{"compound": "In2GaAlP4", "space_group": "Cm", "method": "GGA-PBEsol", "mean atomic volume [Å³/atom]": 23}
{"compound": "Zn₆SeTe₅", "space_group": "P1, no. 1", "method": "r²SCAN", "mean atomic volume [Å³/atom]": 28}
{"compound": "Ta₅NbN₆", "space_group": "P6̄2m, no. 189", "method": "PET-OMat-S (machine-learned potential)", "mean atomic volume [Å³/atom]": 12}
{"compound": "Ta₃SeS₃", "space_group": "Cm, no. 8", "method": "MACE-MPA-0 (machine-learned potential)", "mean atomic volume [Å³/atom]": 18}
{"compound": "Mo₃TlTe₃", "space_group": "P6₃/m, no. 176", "method": "PET-OMat-S (machine-learned potential)", "mean atomic volume [Å³/atom]": 27, "measured": "volume = 25.20 Å³/atom (diffraction)"}
{"compound": "MoGeC₂", "space_group": "P3m1, no. 156", "method": "GGA-PBEsol", "mean atomic volume [Å³/atom]": 12}
{"compound": "chromium tantalate", "space_group": "I4₁md, no. 109", "method": "PET-OMat-S (machine-learned potential)", "mean atomic volume [Å³/atom]": 11}
{"compound": "TiNiSi₄", "space_group": "R3̄m, no. 166", "method": "GGA-PBE", "mean atomic volume [Å³/atom]": 15}
{"compound": "ordered Sn₀.₅Ge₀.₅Se", "space_group": "Pmc2₁, no. 26", "method": "rev-vdW-DF2", "mean atomic volume [Å³/atom]": 25}
{"compound": "tetragonal barium tetrafluorostannate", "method": "rev-vdW-DF2", "mean atomic volume [Å³/atom]": 18}
{"compound": "ordered Zr₀.₅Ti₀.₅SiN₂O", "space_group": "P1, no. 1", "method": "GGA-PBEsol", "mean atomic volume [Å³/atom]": 14}
{"compound": "Zr₂CN", "space_group": "P4/mmm, no. 123", "method": "MACE-MPA-0 (machine-learned potential)", "mean atomic volume [Å³/atom]": 13}
{"compound": "Hf₂AsO₂Cl", "space_group": "P2₁, no. 4", "method": "GGA-PBE", "mean atomic volume [Å³/atom]": 16}
{"compound": "ordered Cs₀.₅K₀.₅F", "space_group": "P4/mmm, no. 123", "method": "GGA-PBEsol", "mean atomic volume [Å³/atom]": 23}
{"compound": "RuCoAl₂", "space_group": "Fm3̄m, no. 225", "method": "GGA-PBEsol", "mean atomic volume [Å³/atom]": 12}
{"compound": "titanium monocarbide", "space_group": "Immm, no. 71", "method": "GGA-PBE", "mean atomic volume [Å³/atom]": 10, "measured": "TiC (Fm-3m): volume = 10.13 Å³/atom (diffraction)"}
{"compound": "ordered In₀.₅Ga₀.₅Se", "space_group": "P6₃mc, no. 186", "method": "PBE+D3(BJ)", "mean atomic volume [Å³/atom]": 27}
{"compound": "germanium", "space_group": "I4₁/amd, no. 141", "method": "rVV10", "mean atomic volume [Å³/atom]": 24, "measured": "Ge (Fd-3m): volume = 22.64 Å³/atom (298 K, diffraction)"}
{"compound": "elemental silver", "space_group": "Fm3̄m, no. 225", "method": "SCC-DFTB (tight binding)", "mean atomic volume [Å³/atom]": 19, "measured": "volume = 16.87 Å³/atom (diffraction)"}
{"compound": "ordered In₀.₅Ga₀.₁Al₀.₄P₀.₄As₀.₆", "space_group": "Pm, no. 6", "method": "GGA-PBEsol", "mean atomic volume [Å³/atom]": 24}
{"compound": "ZrO2", "space_group": "P42/nmc", "method": "r²SCAN", "mean atomic volume [Å³/atom]": 11, "measured": "volume = 11.16 Å³/atom (diffraction)"}
{"compound": "ditantalum nitride", "space_group": "P3̄1m, no. 162", "method": "GGA-PBE", "mean atomic volume [Å³/atom]": 13}
{"compound": "NiFe", "space_group": "C2/m, no. 12", "method": "MEAM (force field)", "mean atomic volume [Å³/atom]": 12, "measured": "NiFe (P4/mmm): volume = 11.49 Å³/atom (diffraction)"}
{"compound": "Ga₂AlAsSb₂", "space_group": "I4̄m2, no. 119", "method": "GGA-PBEsol", "mean atomic volume [Å³/atom]": 21}